First-principles data

| crystal | symmetry | case | theory | remark | result | expt. |
|---|---|---|---|---|---|---|
| Ge₃Si₃N₈ | #174 | +2% biaxial strain in the (0001) plane | PBEsol | - | calculated smallest direct gap 2.520 eV | - |
| HfTiN₂ | #187 | - | PBE | - | energy of formation -1.64 eV per atom | - |
| Cd2LaSbO6 | R-3 | - | PBEsol | - | mean electron mass 0.33 electron masses | - |
| HfWCN | #160 | at 15 GPa | PBE | - | volume 10.7 Å³ per atom | - |
| rock-salt lithium fluoride | - | - | GW (G₀W₀@PBE) | - | calculated smallest direct gap 13.56 eV | band gap = 13.6 eV (direct, at zone centre) |
| stannite Cu2MnSnS4 | I-42m | - | MS2 | - | volume 20.4 Å³ per atom | - |
| cubic Laves phase SrIr₂ | - | - | SCAN | doubtful: it includes the strain energy of another functional's geometry | energy of formation -0.28 eV per atom | - |
| stishovite (silicon(IV) oxide) | #136 | - | PBE | - | shear modulus (Hill average) 201.6 GPa; Young's modulus (Hill average) 484.3 GPa; elastic constant C11 391.5 GPa; elastic constant C12 164.4 GPa; elastic constant C13 176.3 GPa | shear modulus = 220 GPa (stishovite (rutile structure), 298 K, isotropic average), Young's modulus = 536.2 GPa (stishovite), C11 = 466 GPa (stishovite, Brillouin scattering), C12 = 211 GPa (stishovite (rutile structure), 298 K), C13 = 192 GPa (single crystal, Brillouin scattering) |
| SrAl2TiO6 | I-42m | - | mBJ | - | hole mass (harmonic mean over directions) 1.298 m_e | - |
| SnSe | Fm-3m | on the lattice of GeSe | r²SCAN | - | bulk modulus 117 GPa | unstrained SnSe (GeS-type orthorhombic (Phase I), Pnma): bulk modulus = 39.8 GPa (powder, 300 K, EOS fit to synchrotron XRD P-V data) |
| Ti₂SnMoS₈ | #12 | - | PET-MAD-S 1.6 (machine-learned potential) | - | shear modulus (Hill average) 28.92 GPa; Young's modulus (Hill average) 68.76 GPa | - |
| SnO₂ (tin(IV) oxide) | #180 | - | MACE-MPA-0 (machine-learned potential) | - | energy relative to the P3221 structure 47.24 meV/atom | - |
| CdIn₂Te₄ (cadmium indium telluride) | #1 | - | r²SCAN | - | energy of formation -0.50 eV per atom | - |
| MgTiO₃ (magnesium titanium trioxide) | #12 | +1.5% biaxial strain in the (001) plane | PBEsol | - | longest distance from O to its first shell of neighbours 2.337 Å; strain normal to the (001) plane -1.249 % | - |
| BiAlO3 | R3m | +1% biaxial strain in the (0001) plane | PBEsol | - | hole mass (harmonic mean over directions) 1.380 m_e; energy relative to the unstrained cell 2.267 meV/atom; mean in-plane stress, positive in tension 3.620 GPa | - |
| NaLiSn₄As₄ | #10 | -1.6% biaxial strain in the (001) plane | r²SCAN | - | volume 24.4 Å³ per atom | - |